Simulation summary

- BaTl2Te4 (space group Cccm): HSE06 cell volume per atom 39.5 Å3/atom
- GeRu$_{2}$O$_{6}$ (space group P$\bar{3}$1m): PBEsol cell volume per atom 9.8 Å3/atom
- CdIn4Sb4Se (space group R3m): HSE06 cell volume per atom 34.0 Å3/atom
- BiNO2F6 (space group Cmmm), at 3 GPa: PBEsol+D3(BJ) cell volume per atom 12.5 Å3/atom
- ScInGa$_{2}$N$_{4}$ (space group P3m1), P = 4.5 GPa: PBEsol cell volume per atom 12.8 Å3/atom
- NiAs-type niobium monosulfide, (10$\bar{1}$0) in-plane biaxial strain of -1.5%: HISS cell volume per atom 14.9 Å3/atom; vs experimental value: unstrained NbS (P63/mmc): volume 15.42 Å³/atom (diffraction)
- ZnInGa$_{3}$ (space group Cm): PBEsol cell volume per atom 19.1 Å3/atom
- MgAu$_{2}$Al (space group P4/mmm): HSE06 cell volume per atom 16.9 Å3/atom
- Al2H5F (space group C2): PBEsol cell volume per atom 8.8 Å3/atom
- NbRhGe (space group F$\bar{4}$3m): MS2 cell volume per atom 17.3 Å3/atom
- H$_{2}$Cd$_{2}$O$_{3}$ (space group P$\bar{3}$m1): rVV10 cell volume per atom 11.5 Å3/atom
- HgTe (mercuric telluride) (space group P3$_{2}$21), (11$\bar{2}$0) in-plane biaxial strain of +1%: AM05 cell volume per atom 28.7 Å3/atom; vs experimental value: unstrained HgTe (F-43m): volume 33.85 Å³/atom (diffraction)